Calculated properties

Formula & Symmetry & System & experiment & Functional & Cell volume per atom [Å3/atom] \\
\hline
zinc-blende magnesium telluride & - & under biaxial strain of +0.8% in the (001) plane & unstrained MgTe (P63mc): volume 33.00 Å³/atom (diffraction) & optB88-vdW & 34.8 \\
orthorhombic Br$_3$Cl$_2$NbRb$_2$Se & Fmm2 & - & - & DFT (r2SCAN) & 31.8 \\
PtRh & R-3m & - & - & MACE-MPA-0 (machine-learned potential) & 14.9 \\
LuSeO3F & P21/m & - & - & DFT-PBEsol & 15.8 \\